Simulation summary

Mg3SiTe (R-3m), start: r²SCAN; G0W0 from r²SCAN; lowest direct QP gap from one-shot GW starting from r2SCAN 2.25 eV; smallest vertical gap minus band gap by single-shot GW on r2SCAN orbitals 0.84 eV
tetragonal PbAu8In7Se16 (P-4); r2SCAN meta-GGA; mass per unit volume 6.83 g/cc; decomposition energy (negative if stable) 27 meV per atom; cohesive energy 3.17 eV/atom
orthorhombic AcInO3(110) surface (Pnma); r2SCAN meta-GGA; surface energy γ 1.39 J/m²
BaLuHO2 (Imma); DD-RSH-CAM with spin-orbit coupling; theoretical E_g^dir − E_g (DD-RSH-CAM) 0.58 eV
Ir4SiTe7 (R3); r2SCAN meta-GGA; formation energy per atom -0.31 eV/atom
cubic HfZrC (F-43m); r2SCAN meta-GGA; magnetic moment per atom 0.00 Bohr magnetons per atom
L12 YAl3; r2SCAN meta-GGA; v_F (rms) 9.87 10⁵ m/s; plasma energy along the a direction 5.98 eV; ħω_p,b 5.98 eV; ω_p,c 5.98 eV
cubic La6Pd16Al7 (Fm-3m); r2SCAN meta-GGA; elastic shear modulus 31 GPa; modulus of elasticity 85 GPa
monoclinic Co3Ni2Ga(001) surface (C2/m); r2SCAN meta-GGA; work function Φ 4.82 eV
orthorhombic Ni6Cu3Ga2Si (Immm); r2SCAN meta-GGA; elastic shear modulus 77 GPa; modulus of elasticity 206 GPa
orthorhombic HgGa2S3Cl2 (Amm2); r²SCAN+rVV10; cell volume per atom 23.4 Å^3/atom
hexagonal Zr4GaSb(11-20) surface (P-6m2); r2SCAN meta-GGA; surface energy γ 1.39 J/m²
trigonal AcSc11Te12 (P-31m), no spin; r²SCAN+rVV10; formation energy per atom -1.34 eV/atom
hexagonal W7MoSe16 (P-6m2), neutral vacant Mo site, Mo-rich; r²SCAN+rVV10; formation enthalpy 5.80 eV
Nb5Bi2Te2 (Pmna); r²SCAN+rVV10; mass per unit volume 8.63 g/cc; cohesive energy 5.09 eV/atom; DOS(E_F) 0.711 per eV per atom
orthorhombic Hf2TiTa2OsAu2 (Pmma); DFT (PBEsol); elastic shear modulus 65 GPa; modulus of elasticity 176 GPa
rhombohedral MgSc6In7Te14 (R-3); r²SCAN+rVV10; formation energy per atom -0.94 eV/atom
Bi4O7 (P-1); HSE06 hybrid DFT; theoretical min. direct gap 2.53 eV; theoretical band gap in the presence of spin-orbit coupling 2.33 eV; mass per unit volume 9.13 g/cc; decomposition energy (negative if stable) 4 meV per atom [measured: band gap = 1.82 eV (powder, UV-vis diffuse reflectance), band gap = 1.89 eV (optical gap quoted from earlier work)]
tetragonal CsIr2B2(101) surface (I4/mmm); r²SCAN+rVV10; surface energy γ 0.32 J/m²
rhombohedral BaMn15S16 (R-3m); HSE06 hybrid DFT; formation energy per atom -1.19 eV/atom
CaPd2Sn (P63/mmc); r2SCAN meta-GGA; magnetic moment per atom 0.00 Bohr magnetons per atom
orthorhombic K3Rh9In3Sn8 (Pmm2); r²SCAN+rVV10; magnetic moment per atom 0.00 Bohr magnetons per atom
MoB2S4 (P-6); HSE06 hybrid DFT; theoretical bandgap 2.12 eV
L21 Ru2HfSn; r²SCAN+rVV10; mass per unit volume 12.76 g/cc; decomposition energy (negative if stable) -161 meV per atom; cohesive energy 6.59 eV/atom